{"compound": "Li2UO4 (lithium uranate)", "space_group": "Cmmm", "method": "DFT-HSE06", "V/N [A^3/atom]": 13.0, "experimental value": "Li2UO4 (Pnma): volume = 11.73 Å³/atom (diffraction)"}
{"compound": "LuTaO4 (lutetium tantalate)", "space_group": "I4_1/amd", "method": "N12", "reciprocal of the direction-averaged inverse hole effective mass [mₑ]": 2.129, "median optical excitation energy [eV]": 8.723}
{"compound": "Ba2ZnBi2", "space_group": "Ibam", "method": "DFT-PBEsol", "V/N [A^3/atom]": 36.4, "experimental value": "volume = 36.96 Å³/atom (200 K, diffraction)"}
{"compound": "IrRu5", "space_group": "Cmmm", "system": "-3% biaxial strain in (001), no Poisson relaxation", "method": "DFT-r2SCAN", "DOS near EF (about ±0.2 eV) [states/eV per atom]": 0.888, "ΔE vs. the undeformed cell [meV per atom]": 67.85, "average in-plane stress (tensile positive) [GPa]": -28.02}